Crystal & Space group & System & Functional & Remark & Result & experiment \\
\hline
BaPt4Sb12 & Im-3, cubic & - & PBEsol, at 300 K with vibrations & - & finite-temperature volume V at 300 K (DFT-PBEsol, vibrations included) 25.76 Å³/atom & - \\
K2NaInP2 & Ibam, orthorhombic & - & r²SCAN+rVV10 & - & crystal density 2.86 g/cm^3; signed distance to the hull of all other phases (positive above) -54 meV atom⁻¹; cohesive energy 2.70 eV/atom & K2NaInP2 (phase not stated): density 2.813 g/cm³ (orthorhombic, X-ray density) \\
InTeI & Pmmn & - & r²SCAN+rVV10 & - & enthalpy of formation -0.46 eV/atom & - \\
Li4Ca3(CO3)5 & C2, monoclinic & - & r²SCAN & - & crystal density 2.47 g/cm^3; signed distance to the hull of all other phases (positive above) 20 meV atom⁻¹; cohesive energy 5.69 eV/atom & - \\
TiNb2Ge & P42/mmc, tetragonal & - & r²SCAN & - & maximum magnetic moment on an individual atom 0.35 μ_B; saturation magnetic polarisation Js 0.13 T; Fermi-level spin polarization magnitude 6 %; E(lowest non-FM order) − E(FM) 5 meV per magnetic atom & - \\
AgBiS2 & R-3m & - & r²SCAN & - & ε∞ 14.64; lowest optical phonon frequency 61 cm⁻¹; highest Γ-point phonon frequency including LO–TO splitting 253 cm⁻¹; Ag Einstein frequency (other atoms held fixed) 62 cm⁻¹ & - \\
V2B2P & P-6m2, hexagonal & - & r²SCAN & - & cell volume per atom 9.8 Å³/atom & - \\
LaSb3 & Pm-3m, cubic & - & GGA-PBE & - & enthalpy of formation -0.61 eV/atom & - \\
HgIn & R-3m, rhombohedral & - & r²SCAN+rVV10 & - & enthalpy of formation -0.03 eV/atom & - \\
CsYS2 & P63/mmc & - & r²SCAN & - & crystal density 4.08 g/cm^3; signed distance to the hull of all other phases (positive above) -91 meV atom⁻¹; cohesive energy 4.82 eV/atom & - \\
NaInO2 & R-3m & - & r²SCAN+rVV10 with independent particles and HSE06's gap, where absorption reaches 1 per μm & by direct transitions alone, 0.46 eV above the indirect gap & absorption onset (α = 1 μm⁻¹) 4.11 eV & - \\
lead monosulfide (PbS) & P63/mmc, hexagonal & - & r²SCAN & - & crystal density 7.36 g/cm^3; cohesive energy 3.49 eV/atom & PbS (Fm-3m): cohesive energy 137 kcal/mol, or 2.97 eV per atom; PbS (phase not stated): density 7500 kg/m³ (cubic) \\
SrRh2P4 & I4/mmm & - & the learned potential PET-MAD, at its own relaxed structure and not DFT's & - & equilibrium volume predicted by a machine-learned interatomic potential 18.43 Å³/atom; MLIP formation energy (MLIP-relaxed structures) -0.865 eV/atom; ML-potential decomposition energy (negative if stable, all structures relaxed with the same potential) 63 meV atom⁻¹ & - \\
LiCu3S8 & R-3, rhombohedral & - & r²SCAN & - & theoretical electronic band gap 0.00 eV & - \\
SrZnPF & P4/nmm & element: Zn & PBEsol, harmonic & - & lowest Γ-point optical phonon frequency (PBEsol, negative if imaginary) 78 cm⁻¹; highest Γ-point phonon frequency without LO-TO splitting (PBEsol) 332 cm⁻¹; PBEsol frequency of the softest cell-doubling mode (negative values denote imaginary modes) 49 cm⁻¹; largest imaginary phonon frequency from PBEsol (shown as negative, 0 if none) 0 cm⁻¹; highest phonon frequency calculated with PBEsol 382 cm⁻¹; ⟨ωph⟩ from PBEsol 191 cm⁻¹ & - \\
CsBe2Cl5 & P31m, trigonal & - & r²SCAN+rVV10, for one domain at 0 K & - & magnitude of the longitudinal piezoelectric coefficient d33 along c 10.3 pC/N & - \\
CaPtSn & I41md, tetragonal & - & the learned potential PET-MAD, at its own relaxed structure and not DFT's & - & equilibrium volume predicted by a machine-learned interatomic potential 25.50 Å³/atom; MLIP formation energy (MLIP-relaxed structures) -0.854 eV/atom; ML-potential decomposition energy (negative if stable, all structures relaxed with the same potential) 137 meV atom⁻¹ & - \\
LiRh & Pm-3m, cubic & - & r²SCAN & - & theoretical electronic band gap 0.00 eV & LiRh (P-6m2): band gap 0 eV (a metal, no gap) \\
tantalum disilicide (TaSi2) & I4/mmm, tetragonal & - & r²SCAN+rVV10 & - & solar absorptance αs (flat surface) 47 %; LSPR quality factor −ε′/ε″ (λ = 633 nm) 0.00; reflectance R at λ = 633 nm 48 %; visible light transmittance of a film 10 nm thick 23 %; absolute reflectance anisotropy between polarizations at 633 nm 11 points; middle principal plasma frequency normalised by the highest 1 & - \\
Y6RuI10 & P-1, triclinic & - & r²SCAN+rVV10 & - & enthalpy of formation -1.40 eV/atom & - \\
Na2PbCdO4 & P2/c, monoclinic & temperature: 300 & Boltzmann equation in PET-MAD, on a structure that the potential relaxed and DFT didn't & - & relative coherence contribution to the lattice thermal conductivity at 300 K (BTE, machine-learned potential) 11 %; Γ_4ph/Γ_total of heat-carrying modes (300 K, BTE, ML potential) 7 %; phonon MFP at 50% of cumulative κL at 300 K from the Boltzmann transport equation with an MLIP 25.5 nm & - \\
Ta3Fe4Os2Al3 & I4/mmm & - & r²SCAN & - & cell volume per atom 13.4 Å³/atom & - \\
LiPd3In & Pm-3m, cubic & - & r²SCAN & - & net magnetic moment μ 0.00 μB per atom & - \\
RbSrI3 & R-3c, rhombohedral & - & r²SCAN+rVV10 & - & net magnetic moment μ 0.00 μB per atom & - \\